Q: What does DFT (LDA) give for orthorhombic tridymite (SiO2) (#20)?
A: The mean atomic volume is 13.5 Å³/atom.
Experimentally, it has a volume of 15.08 Å³/atom (diffraction).

Q: What does RPBE give for SnGeSSe3 (P3m1) (remark: doubtful: the gap is so narrow that the bands may be crossed or inverted)?
A: The calculated smallest direct gap is 0.558 eV.

Task: estimate the PET-OMat-S (machine-learned potential) result for TiP-type ZrAs (P63/mmc) (remark: without LO-TO splitting).
Answer: highest-frequency Γ mode without LO–TO splitting 253 cm^-1

Q: What does DFT (LDA) give for L12 Fe3Ga (#221) (+3% uniaxial strain along [001])?
A: The net spin moment is 1.67 μB/atom.

Q: What does PW91 give for AlTaO4 (#115) (at 4 GPa)?
A: The calculated Eg is 3.09 eV.

Task: estimate the PBE+D3(BJ) result for BaMg2Bi2 (#164) (-1.5% biaxial strain in the (0001) plane).
Answer: calculated Eg 0.56 eV

Task: estimate the MACE-MPA-0 (machine-learned potential) result for Co3Sn2S2 (R-3m) (+4.5% biaxial strain in the (10-10) plane).
Answer: mean atomic volume 16.5 Å³/atom
In experiments on unstrained Co3Sn2S2 (R-3m), the volume is 15.54 Å³/atom (diffraction).

Task: estimate the MEAM (force field) result for rock-salt NbC (Fm-3m) (-1.6% biaxial strain in the (001) plane) (remark: without LO-TO splitting).
Answer: highest-frequency Γ mode without LO–TO splitting 553 cm^-1
Experimentally, unstrained NbC (Fm-3m) has a zone-centre TO phonon of 17 THz (zone-centre optical mode, TO and LO not distinguished).

Task: estimate the DFT-PBE result for Y2Ni3PCl (#160).
Answer: length of lattice vector a 5.329 Å, c-axis length 15.04 Å, D_calc 5.660 g/cm^3, average nearest-neighbour interatomic distance 2.392 Å, shortest Y–X distance (X in the first shell) 2.712 Å and maximum first-shell Y–neighbour separation r_max 3.183 Å

Q: What does BLYP give for SrHf7 (#25) (+0.75% biaxial strain in the (001) plane)?
A: The mean atomic volume is 25.1 Å³/atom.

Q: What does DFT-PBE give for Hf3W3Ga2 (#155) (+1% biaxial strain in the (0001) plane)?
A: The calculated Eg is 0.00 eV.

Q: What does DFT-r2SCAN give for ordered ZnS0.5Se0.5 (#156)?
A: The mean atomic volume is 21.1 Å³/atom.

Task: estimate the vdW-DF-cx result for Li2Ca (#227).
Answer: average DOS within approximately ±0.2 eV of the Fermi level 0.852 states/eV per atom

Q: What does DFT-PBEsol give for TaRu2Co (P4/mmm) (remark: without LO-TO splitting)?
A: The highest-frequency Γ mode without LO–TO splitting is 224 cm^-1.

Q: What does DFT-PBE give for YPd3N2I2 (Cc)?
A: The mean atomic volume is 23.3 Å³/atom.

Q: What does vdW-DF-cx give for WZrSe4 (#156) (on the lattice of WPtSe4)?
A: The average DOS within approximately ±0.2 eV of the Fermi level is 0.346 states/eV per atom.

Task: estimate the PET-OMat-S (machine-learned potential) result for Ti2CN (#25) (+2.4% biaxial strain in the (100) plane).
Answer: mean atomic volume 10.7 Å³/atom

Task: estimate the DFT (LDA) result for CaCdF4 (P4/nmm).
Answer: me* 0.61 m0

Task: estimate the PBE+D3(BJ) result for Al3P2As (#156).
Answer: mean atomic volume 21.1 Å³/atom

Q: What does DFT (LDA) give for Zn3InAlO6 (R3m) (+1% biaxial strain in the (0001) plane)?
A: The mean atomic volume is 11.3 Å³/atom.

Task: estimate the rev-vdW-DF2 result for HfPtS4 (P2/m).
Answer: direction-averaged hole mass mh (harmonic mean) 0.590 m0

Q: What does DFT-PBE give for HfWZr2S8 (#12)?
A: The average DOS within approximately ±0.4 eV of the Fermi level is 0.375 states/eV per atom.

Q: What does SevenNet-0 (machine-learned potential) give for HgSO4 (F-43m)?
A: The formation energy per atom is -0.91 eV atom⁻¹.
In the lab, HgSO4 (Pmn21) shows a formation enthalpy of -704.17 kJ/mol (298 K).

Task: estimate the DFT-r2SCAN result for Ge3C (#11).
Answer: D_calc 5.449 g/cm^3, average nearest-neighbour interatomic distance 2.118 Å, length of lattice vector a 6.013 Å, b-axis lattice constant 3.724 Å, c-axis length 6.256 Å and interaxial angle β in the conventional cell 90.65 °

Q: What does TPSS give for La3NbO7 (#63) (-1.2% uniaxial strain along [100])?
A: The calculated smallest direct gap is 3.233 eV.

Q: What does HSE06@PBE give for WO3 (#129) (+2.25% uniaxial strain along [001], other dimensions held)?
A: The calculated smallest direct gap is 2.204 eV.
Experimentally, unstrained WO3 (P21/c) has a smallest direct gap of 3.5 eV (direct optical gap, photoelectrochemical).

Q: What does DFT-PBEsol give for HfOS (#198)?
A: The mean atomic volume is 14.9 Å³/atom.

Task: estimate the DFT-PBEsol result for ordered Si0.5Ge0.5O2 (#65) (-2.25% biaxial strain in the (001) plane).
Answer: static dielectric constant 11.2

Task: estimate the DFT-PBEsol result for ordered Mg0.8Zn0.2O (#166).
Answer: calculated Eg 3.37 eV

Q: What does r²SCAN+rVV10 give for SnMoSe4 (#156)?
A: The average DOS within approximately ±0.2 eV of the Fermi level is 0.243 states/eV per atom.

Q: What does rev-vdW-DF2 give for AlB3N4 (P-6m2) (at 4 GPa)?
A: The mean atomic volume is 9.7 Å³/atom.

Task: estimate the PBE+D3(BJ) result for NbW2MoS8 (#25) (-2% biaxial strain in the (010) plane).
Answer: length of lattice vector a 3.129 Å, b-axis lattice constant 12.04 Å, c-axis length 5.427 Å, D_calc 6.603 g/cm^3, average nearest-neighbour interatomic distance 2.400 Å and shortest Mo–X distance (X in the first shell) 2.396 Å